First-principles data

At the r2SCAN level, BeZnSn2As4 [I-4, #82] shows a V/N of 24 Å³ per atom.
According to r2SCAN, the (211) surface of Sc12Ni6Si [Im-3] has a surface energy of 1.4 J/m².
At the r2SCAN+U+rVV10 level, TlCrO3 [Pnma, #62] shows a bulk modulus B_0 of 203 GPa.
According to r2SCAN, for the best-conducting or the mean polarisation, LaPdSn [Pnma] (remark: above a zero of ε1 at 0.89 eV that is too damped to count) has a lowest plasmon energy (best-conducting or mean polarization) of 12.40 eV.
According to LDA, a (1 0 2)-oriented surface of Hg2SeS [P-4m2, #115] has a surface energy of 0.3 J/m².
At the HSE06 level, Li4Ta3NbO12 [R3, #146] shows a calculated E_g of 5.2 eV. Measurements on LiNb0.25Ta0.75O3 (alloy, R3c) find a band gap of 4.18 eV (diffuse reflectance).
At the Meep, on r2SCAN+U with the gap of HSE06 level, CuMg2O3 [Immm, #71] shows a wire-grid polarizer extinction ratio at 248 nm of 4.1 dB and a pass-axis transmittance of the wire grid at 248 nm of 49 %.
According to r2SCAN, the (110) surface of Zr3Ru [I-42m] has a work function of 3.6 eV.
At the AMSET without the carriers' screening of phonons (r2SCAN's bands fitted to HSE06's, with spin-orbit coupling) level, Ga4SnSb2Te [I-4] (temperature: 900, bands: hse06, carriers: electrons, doping: 19) shows an electron POP scattering rate at 900 K (undoped crystal) of 18.2 per ps and an n-type Seebeck coefficient S (10¹⁹ cm⁻³, 900 K, AMSET) of -298 μV K⁻¹.
According to r2SCANh, SrIn2P2 [P63/mmc, #194] has an ε_inf of 9.42, a lowest Γ-point optical vibrational wavenumber of 38 1/cm and a maximum zone-center phonon frequency with LO-TO splitting of 321 1/cm.
At the Meep, on r2SCAN level, Sr3CaHg [Cm, #8] shows a contrast of the reticle's dense line/space pattern of 95.6 % and a mask-induced best-focus difference between two pitches of 16.6 nm.
According to HSE06+D3, lanthanum sulfide iodide (LaSI) [Pbca, #61] has a formation energy of -2.2 eV per atom.
According to r2SCAN+rVV10, sanmartinite (zinc tungstate) has a shear modulus of 60 GPa and a Young's modulus (Y) of 161 GPa.
At the r2SCAN level, BaSr2AlO4F [I4/mcm, #140] shows a V/N of 15 Å³ per atom.
At the Meep, on r2SCAN level, Pr5Sn3 [I4/mcm, #140] shows a contrast of the reticle's dense line/space pattern of 92.8 % and a mask-induced best-focus difference between two pitches of 13.9 nm.
According to r2SCAN, Al4TiO8 [C2/m, #12] has a largest eigenvalue of κ_lat (r2SCAN, phonon BTE, T = 300 K) of 30.54 W m⁻¹ K⁻¹.
At the r2SCAN level, HoIr3Ge7 [R-3c, #167] (remark: only rough, in a semimetal) shows an intermediate-to-maximum principal plasma frequency ratio of 1.
According to r2SCAN, Sr2Co(BO3)2 [C2/m, #12] has a V/N of 11 Å³ per atom.
According to strained cells' levels (r2SCAN, without spin-orbit coupling), LuZnPO [R-3m, #166] has a deformation potential constant for holes of 3.9 eV.
At the r2SCAN level, Cr3Si-type Nb3Rh shows a spin polarization of the current (negative for minority spin) of 0.00 %, a smallest principal plasma frequency of 3.84 eV, a maximum plasma frequency over all directions of 3.84 eV, a ρλ of 14.8 10⁻¹⁶ Ω m², a best-axis resistivity scaling figure of merit ρ_0 × λ of 14.8 10⁻¹⁶ Ω m² and a resistivity–mean free path product along the least favorable axis of 14.8 10⁻¹⁶ Ω m².
According to r2SCAN, NaGaTe2 [I-42d, #122] has a formation energy of -0.7 eV per atom.
According to Boltzmann equation in PET-MAD, on a structure that the potential relaxed and DFT didn't, Mg2InSbO6 [R3, #146] (temperature: 300) has a MLIP-BTE fraction of phonon thermal conductivity arising from intermode tunneling at 300 K of 3.01 %, a fractional four-phonon scattering rate Γ_4/Γ_tot of heat-carrying phonons at 300 K from the Boltzmann transport equation (BTE) using an ML interatomic potential of 2.7 %, a MFP below which phonons contribute 50% of κ_lat at 300 K (ML potential, BTE) of 71.2 nm, an a-axis lattice thermal conductivity at 300 K (BTE, machine-learned potential) of 9.84 W m⁻¹ K⁻¹, a phononic thermal conductivity κ_ph parallel to the crystallographic b axis at 300 K from the BTE with a machine learning potential (MLP) of 9.84 W m⁻¹ K⁻¹ and a lattice thermal conductivity κ_L in the c direction at 300 K from the phonon BTE with a machine learning interatomic potential of 9.79 W m⁻¹ K⁻¹.
At the HSE06 level, TiO2 [P21/m] shows a calculated min. direct gap of 4.04 eV. As measured, TiO2 (anatase, I41/amd) has a smallest direct gap of 3.5 eV.
According to r2SCAN, SrNbO3 [Pnma, #62] has a minimum principal-axis plasma energy ħω_p,min of 4.63 eV, an intermediate-to-maximum principal plasma frequency ratio of 1, an α_sol (flat surface) of 36 %, a visible light transmission (VLT) at 10 nm film thickness of 97 %, a −Re(ε)/Im(ε) at a wavelength of 633 nm of 3.63 and a reflectance at 633 nm of 77 %.
At the r2SCAN+rVV10 level, KNa2ErI6 [C2, #5] shows a shear modulus of 7 GPa and a Young's modulus (Y) of 17 GPa.
According to Boltzmann equation in r2SCAN, with Al's mass set to 112, LiZn2AlSe4 [I-42m, #121] (temperature: 300, mass of: Al, mass: 112.0) has a wave-like tunneling fraction of the lattice thermal conductivity at 300 K from the Boltzmann transport equation in r2SCAN with the mass of one element altered of 0.78 %, a relative weight of four-phonon processes in the scattering of heat-conducting phonons at 300 K after changing the mass of one atomic species (r2SCAN Boltzmann transport) of 13.5 %, a phonon mean free path at 50% cumulative lattice thermal conductivity at 300 K (BTE, r2SCAN, one element's mass changed) of 155.6 nm, a κ_L along a at 300 K (BTE, r2SCAN, one element's mass modified) of 10.46 W m⁻¹ K⁻¹, a κ_L along b at 300 K (r2SCAN, phonon BTE, modified mass for one element) of 10.46 W m⁻¹ K⁻¹ and a κ_ph ∥ c (300 K, phonon BTE, DFT-r2SCAN, modified mass for one element) of 11.95 W m⁻¹ K⁻¹.
At the r2SCAN+rVV10 level, MnFeGa2 [I4/mmm, #139] shows a total magnetic moment per atom of 0.0 μ_B/atom.
At the isotropic Eliashberg theory in r2SCAN level, LaRhGa4Ge2 [R-3m, #166] (spin-orbit: if heavy) shows a superconducting critical temperature T_c from the isotropic Eliashberg equations of 0.8 K.
According to HSE06, Li2SnGeS4 [I-42m, #121] has a calculated min. direct gap of 2.47 eV.
According to DD-RSH-CAM with spin-orbit coupling, CaSn2O5 [Pbam, #55] has a calculated minimum direct energy gap less the fundamental gap with the dielectric-dependent range-separated hybrid DD-RSH-CAM of 0.20 eV.
At the r2SCAN level, a (1 1 2)-oriented surface of Cu6Ag [Immm, #71] shows a work function of 4.5 eV.
At the optB86b-vdW level, ilmenite lithium niobate shows a V/N of 11 Å³ per atom. In the lab, it shows a volume of 11.26 Å³/atom (diffraction).